Simulation summary

Crystal  Symmetry  Case  Method  Remark  Result  experiment
tetragonal ordered AlAs₀.₅Sb₀.₅  I-42d  Ga-on-Al substitution, 1 out of 20  HSE06  -  theoretical widest gap near the Fermi level 1.901 eV; theoretical gap between filled and empty levels 1.901 eV  -
RbMgH2F  P4/mmm  Ba substituting for Rb, 1 in 8  HSE06  -  theoretical widest gap near the Fermi level 3.547 eV; theoretical gap between filled and empty levels 0.000 eV  -
tetragonal CuF₆K₂Ni  I4/mmm  -  HSE06  doubtful  theoretical widest gap near the Fermi level 2.414 eV; theoretical gap between filled and empty levels 2.414 eV; largest spin moment on one atom 1.755 μB  -
monoclinic Cd₂S₅SeZn₄  Pm  Bi-on-Cd substitution (next to 4 S), 1 out of 4  DD-RSH-CAM  doubtful  theoretical widest gap near the Fermi level 0.906 eV  -
BaSn2O3  Pca21  N substituting for O (site 2 of 3), 1 in 12  HSE06  -  theoretical widest gap near the Fermi level 1.111 eV; net spin moment of the cell 1 μB; largest spin moment on one atom 0.229 μB  -
monoclinic Mg₃O₇Zn₄  C2/m  neutral vacant Zn site (site 2 of 2), supercell size: 28 atoms  PBEsol  -  theoretical widest gap near the Fermi level 2.485 eV; theoretical gap between filled and empty levels 0.000 eV  -
orthorhombic Be₃S₂Se₂Zn  Cmm2  -  evGW0@r²SCAN  -  theoretical widest gap near the Fermi level 3.685 eV; theoretical gap between filled and empty levels 3.685 eV  -
tetragonal CuMnSe₂Tl  I-4m2  In-on-Mn substitution, 1 out of 5  HSE06  not the ground state; doubtful: the moment doesn't fit the electron count, so bands are partly filled on this k-mesh  theoretical widest gap near the Fermi level 0.641 eV; theoretical gap between filled and empty levels 0.000 eV; net spin moment of the cell 19.25 μB; largest spin moment on one atom 4.386 μB  -
CdZn2Se3  P3m1  -  HSE06  -  theoretical widest gap near the Fermi level 1.915 eV; theoretical gap between filled and empty levels 1.915 eV  -
chalcopyrite As₂MgSi  I-42d  -  HSEsol  -  theoretical widest gap near the Fermi level 1.743 eV; theoretical gap between filled and empty levels 1.743 eV  band gap = 1.83 eV
bowieite (Rh₂S₃)  -  -  r2SCAN  -  theoretical widest gap near the Fermi level 0.458 eV; theoretical gap between filled and empty levels 0.458 eV  band gap = 0.8 eV (300 K, thermal activation)
orthorhombic AlNiO₄Sc  Imma  -  DD-PBE0  not the ground state  theoretical widest gap near the Fermi level 4.517 eV; theoretical gap between filled and empty levels 4.517 eV; largest spin moment on one atom 1.706 μB  -
BeZnS2  Pna21  Cu substituting for Zn, 1 in 8  HSEsol  -  theoretical widest gap near the Fermi level 3.362 eV; theoretical gap between filled and empty levels 0.862 eV; net spin moment of the cell 1 μB; largest spin moment on one atom 0.508 μB  -
tetragonal PdS  -  Cd-on-Pd substitution (site 2 of 3), 1 out of 16  PBE0  -  theoretical widest gap near the Fermi level 1.522 eV; theoretical gap between filled and empty levels 1.522 eV  undoped PdS (P42/m): band gap = 1.6 eV
In2Al5AsSb6  Imm2  neutral As-on-In antisite (next to 2 As and 2 Sb), 28-atom cell  DD-r²SCANH  -  theoretical widest gap near the Fermi level 0.597 eV; theoretical gap between filled and empty levels 0.597 eV  -
NiAs-type BaO  P63/mmc  Lu substituting for Ba, 12.5% Lu  r²SCANh  doubtful: the k-mesh, or the interpolation on it, may be too coarse  theoretical widest gap near the Fermi level 3.438 eV; net spin moment of the cell 0.250 μB; largest spin moment on one atom 0.009 μB  undoped BaO (phase not stated): band gap = 3.8 eV (123 to 303 K)
rhombohedral ordered Cd₀.₃₇₅Zn₀.₆₂₅Te  R3m  neutral vacant Te site (site 1 of 8), supercell size: 48 atoms  r2SCAN  -  theoretical widest gap near the Fermi level 1.311 eV; theoretical gap between filled and empty levels 1.311 eV  -
orthorhombic ordered InP₀.₅As₀.₅  Pmn2₁  Ge-on-In substitution (next to 4 As), 1 out of 16  HSE06  -  theoretical widest gap near the Fermi level 0.468 eV; theoretical gap between filled and empty levels 0.000 eV  -
triclinic As₇Ga₃In₄  P1  -  HSE06  -  theoretical widest gap near the Fermi level 0.605 eV; theoretical gap between filled and empty levels 0.605 eV  -
natisite-type GeNa₂O₅Ti  -  neutral vacant Ti site, supercell size: 36 atoms  r²SCAN+D3(BJ)  doubtful: the cell isn't fully relaxed  theoretical widest gap near the Fermi level 2.977 eV; theoretical gap between filled and empty levels 0.388 eV  -
monoclinic ordered Ge₀.₆₈₇₅Si₀.₃₁₂₅  Cm  Sb-on-Ge substitution (site 8 of 11), 1 out of 33  HSE06  doubtful  theoretical widest gap near the Fermi level 0.806 eV  -
Ba2InGaO5  Ima2  Cd substituting for Ga, 1 in 4  HSE06  doubtful: the k-mesh, or the interpolation on it, may be too coarse  theoretical widest gap near the Fermi level 2.924 eV  -
cubic CaO₃Si perovskite  -  S-on-O substitution, 1 out of 24  r2SCAN  -  theoretical widest gap near the Fermi level 3.423 eV; theoretical gap between filled and empty levels 3.423 eV  -
rhombohedral S₆SeZn₇  R3m  neutral vacant S site (site 4 of 6), supercell size: 42 atoms  HSE06  -  theoretical widest gap near the Fermi level 2.607 eV; theoretical gap between filled and empty levels 2.607 eV  -
orthorhombic NiO₆V₂  Amm2  N-on-O substitution (2-fold site), doped with 16.7% nitrogen  r²SCAN+rVV10  -  theoretical widest gap near the Fermi level 0.281 eV; theoretical gap between filled and empty levels 0.000 eV  -
monoclinic CuGeInO₄  Cc  -  B3LYP  -  theoretical widest gap near the Fermi level 1.536 eV; theoretical gap between filled and empty levels 1.536 eV  -
triclinic GeK₂Se₃  P-1  -  HSE06  -  theoretical widest gap near the Fermi level 2.696 eV; theoretical gap between filled and empty levels 2.696 eV  -
I₃Y  -  La-on-Y substitution in a sheet, 1 out of 8  HSE06  -  theoretical widest gap near the Fermi level 4.190 eV; theoretical gap between filled and empty levels 4.190 eV  -
tetragonal ordered Mg₀.₇₅Cd₀.₂₅Te  P-4m2  Sb-on-Te substitution (next to 2 Cd and 2 Mg), 1 out of 16  SCAN+rVV10  doubtful  theoretical widest gap near the Fermi level 1.812 eV  Mg0.75Cd0.25Te (alloy, F-43m): band gap = 2.8 eV (film)
B3 AlAs  -  Fe-on-Al substitution, 1 out of 27  mTASK  -  theoretical widest gap near the Fermi level 1.295 eV; theoretical gap between filled and empty levels 1.295 eV  undoped AlAs (cubic, F-43m): band gap = 2.16 eV (indirect)
monoclinic ordered Cd₀.₅Zn₀.₅O  Cm  -  HSE06  -  theoretical widest gap near the Fermi level 1.468 eV; theoretical gap between filled and empty levels 1.468 eV  -
monoclinic P₃SbSn₂Zn₂  C2  Si-on-Sb substitution, 1 out of 4  LDA  -  theoretical widest gap near the Fermi level 0.232 eV; theoretical gap between filled and empty levels 0.000 eV  -